| compound | space group | system | theory | remark | result | expt. |
|---|---|---|---|---|---|---|
| TaWS4 | Pmma | nanosheet, 2-layer | r2SCAN+SOC | - | density of states within about 0.2 eV of the Fermi energy 0.382 states/eV per atom | - |
| (1 1 0)-oriented Ni2ZnGa surface | P4/mmm | 10.1-Å-thick slab | WC | - | density of states within about 0.2 eV of the Fermi energy 0.564 states/eV per atom | - |
| NiSb2Te4 | R-3m | - | vdW-DF-C09 | - | density of states within about 0.2 eV of the Fermi energy 0.691 states/eV per atom | - |
| BiTaS2Se2 | Cm | - | DFT (LDA) | - | density of states within about 0.2 eV of the Fermi energy 0.274 states/eV per atom | - |
| InSb | - | slab cut parallel to the (100) plane, ~12 Å thick | RPBE | - | density of states within about 0.2 eV of the Fermi energy 0.396 states/eV per atom | - |
| hcp Pt | P63/mmc | (11-20) surface, 8.3 Å film | DFT-PBE | - | density of states within about 0.2 eV of the Fermi energy 2.153 states/eV per atom | - |
| CeTe | Fm-3m | - | DFT-PBE | - | density of states within about 0.2 eV of the Fermi energy 3.665 states/eV per atom; mean magnitude of the group velocity on the Fermi surface 1.050 10⁵ m/s; DOS spin polarization near E_F 74.93 %; maximum spin magnetic moment on a single atom 0.807 μB | ordered moment 0.3 μB (for Ce) |
| (1 1 0)-oriented Heusler LiAg2In surface | - | 7.1-Å-thick slab | DFT-r2SCAN | doubtful: the cell's symmetry or starting geometry may have kept it from a lower structure | density of states within about 0.2 eV of the Fermi energy 0.455 states/eV per atom | - |